First-principles data

trigonal GeMg₂O₄ (#164) (uniaxial [11-20] strain of -0.8%) was studied in r2SCAN meta-GGA, where its energy relative to the unstrained cell equals 0.378 meV/atom and its uniaxial stress, positive in tension equals -1.183 GPa.

Al8Te4Se3S (P3m1) (-1.2% biaxial strain in the (0001) plane) was studied in r2SCAN meta-GGA, where its theoretical band gap equals 1.31 eV.

rutile-type O₂Si was studied in GW (G0W0 from LDA), where its theoretical band gap equals 8.06 eV. Experimentally, it has an optical gap of 8.75 eV (single crystal, 290 K, optical absorption threshold).

Within PET-OMAD-S+D3(BJ) (machine-learned potential), InGa3N4 (Cm) is found to have a volume of 12.2 Å³/atom.

orthorhombic NiPdSn₂ (#26) (uniaxial [010] strain of +3%) was studied in GGA-PBEsol, where its longest distance from Sn to its first shell of neighbours equals 2.907 Å and its mean transverse strain equals -0.958 %.

delafossite AlCuO₂ (#166) was studied in SevenNet-0 (machine-learned potential), where its formation energy equals -2.11 eV/atom.

MoSSe (P3m1) was studied in r2SCAN+rVV10, where its theoretical smallest direct gap equals 0.825 eV.

tetragonal F₄MgNaRb (#123) was studied in HSE06@PBE, where its theoretical band gap equals 7.21 eV.

monoclinic AgBMgO₃ (#15) (keeping the NaMgBO₃ lattice) was studied in GGA-PBEsol (remark: doubtful), where its hole mass (harmonic mean over directions) equals 1.283 m_e.

Within GGA-PBEsol, a 2D sheet of O₄PbSn₃ (εxx = +2.4%, other strain components zero, x ∥ shortest lattice vector) (remark: doubtful) is found to have an electron affinity of 2.10 eV.

A 2D sheet of CuO (keeping the SnO lattice) was studied in DFT-LDA (remark: doubtful: it relaxed to a cell whose proportions differ from the given one's by over 8%), where its work function equals 6.37 eV.

Within PET-OMAD-S (machine-learned potential), tetragonal O₈Ti₃Zr (#115) (-3.6% biaxial strain parallel to (110), zero out-of-plane strain) is found to have an energy relative to the unstrained cell of 39.74 meV/atom and a mean in-plane stress, positive in tension of -15.76 GPa.

tetragonal CGeSi₂ (#122) was studied in DFT-LDA (remark: without LO-TO splitting), where its highest zone-center phonon equals 713 cm-1.

hexagonal Ge₂Ta (#180) was studied in DFT-LDA, where its density of states within about 0.2 eV of the Fermi level equals 0.379 states/eV per atom.

MgZrO3 (Cm) was studied in CHGNet 0.3.0 (machine-learned potential), where its volume equals 12.5 Å³/atom.

YSc2In2N5 (R-3m) was studied in r2SCAN meta-GGA, where its theoretical smallest direct gap equals 2.194 eV.